trigonal Pt$_{4}$Cu$_{5}$Al$_{3}$ (P3m1, #156) by HISS+SOC => calculated E$_{g}$ 0.00 eV
orthorhombic Ga$_{2}$Al$_{3}$N$_{5}$ (Imm2, #44), +2.25% shear deformation between [001] and [100] by HSE => calculated E$_{g}$ 4.41 eV [observed: Ga2Al3N5 (alloy, P63mc): band gap = 5.0 eV (film, 10 K, band-edge photoluminescence peak)]
Cu2MnSn (Fm-3m), spins up-up-down-down by HSE => calculated E$_{g}$ 0.00 eV
orthorhombic Ru$_{3}$Si$_{2}$B$_{2}$ (Cmmm, #65) by HSE => calculated E$_{g}$ 0.00 eV
ScAuPd4 (F-43m) by HISS => calculated E$_{g}$ 0.00 eV
trigonal Hf$_{6}$SiAs$_{2}$ (P3, #143) by r²SCAN => calculated E$_{g}$ 0.00 eV
trigonal lithium niobate, +4.5% shear deformation between [0001] and [11$\bar{2}$0] by HSE => calculated E$_{g}$ 5.02 eV [observed: unstrained LiNbO3 (R3c): band gap = 4.0 eV (approximate value)]
Ir2CoPdSi2 (P3m1), -2% biaxial strain in the (0001) plane by r2SCAN+rVV10 => calculated E$_{g}$ 0.00 eV
monoclinic CeAs$_{5}$ (P2$_{1}$/m, #11), at 4.5 gigapascals by HISS => calculated E$_{g}$ 0.00 eV
TiCoNi2Al4 (P4/mmm) by HSEsol => calculated E$_{g}$ 0.00 eV
tetragonal BaLa$_{2}$FeS$_{5}$ (I4/mcm, #140), spin polarization neglected by revM06 => calculated E$_{g}$ 3.18 eV
Pb2AlNbO6 (Fm-3m), on the lattice of Ba2AlNbO6 by vdW-DF2 => calculated E$_{g}$ 2.69 eV
cubic Sr$_{2}$FeTaO$_{6}$ (Fm$\bar{3}$m, #225) by AM05 => calculated E$_{g}$ 0.00 eV [observed: Sr2FeTaO6 (alloy, Pnma): band gap = 2.08 eV (nanostructure, diffuse reflectance)]
monoclinic Sc$_{2}$Zr$_{2}$Se$_{3}$S$_{3}$ (Pm, #6) by r2SCAN+SOC => calculated E$_{g}$ 0.00 eV
ScNb2Al4 (I4/mmm) by PBEsol+DMFT => calculated E$_{g}$ 0.00 eV
Fe4SiGe3 (Im-3m) by r²SCAN => calculated E$_{g}$ 0.00 eV